Simulation summary

tetragonal Cr-Ni-Pt compound Cr₂NiPt₅ (space group I4/mmm) was studied in r2SCAN, where its volume equals 14.3 Å³/atom.
Within SCAN, hexagonal Y-Sn compound YSn₂ (space group P6/mmm) is found to have an energy of formation of -0.44 eV/atom. When YSn2 (Cmcm) is measured, the formation enthalpy is -0.6721 eV/atom (direct isoperibol calorimetry).
Within PBEsol, monoclinic vanadium sulfide (V₅S₈) (space group C2/m) is found to have a net moment of 0.12 μB/atom.
Within SCAN+rVV10, tetragonal ZrGeO₄ (space group I4₁/amd) is found to have a mean electron mass of 0.59 m_e.
chalcopyrite AgAlSe2 (space group I-42d) was studied in r2SCAN, where its onset of strong absorption (10 per μm) equals 3.297 eV, its reflectance at 589 nm equals 21.80 %, its refractive index at 589 nm equals 2.747, its extinction coefficient at 589 nm equals 0.105, its refractive index at 193 nm equals 2.488 and its extinction coefficient at 193 nm equals 1.620. In experiments on it, the refractive index is 2.47 (chalcopyrite).
AgTlMnTe2 (space group F222) was studied in PBEsol (remark: doubtful), where its mean electron mass equals 0.41 m_e.
monoclinic Ca-Pd-Ga compound CaPdGa (space group P2₁/c) was studied in PBEsol, where its density of states within about 0.4 eV of the Fermi level equals 0.413 states/eV per atom.
Within HSE06, monoclinic rubidium aluminum sulfide (RbAlS₂) (space group C2/c) is found to have a density of 2.508 g/cm³, a mean distance to the nearest neighbour of 2.572 Å, a lattice constant a of 7.579 Å, a lattice constant b of 11.75 Å, a lattice constant c of 5.754 Å and a β of the conventional cell of 114.1 °.
YInPb2O7 (space group Imma) was studied in HSEsol, where its computed smallest direct gap equals 1.393 eV.
TaNbS4 (space group P-6m2) was studied in r²SCAN+D3(BJ), where its volume equals 19.5 Å³/atom.
Cd3ZnS4 (space group R-3m) was studied in HSE06, where its volume equals 19.3 Å³/atom.
Within r2SCAN, hexagonal Au-Li compound Au₅Li (space group P6̄2m) is found to have a density of states within about 0.2 eV of the Fermi level of 0.263 states/eV per atom.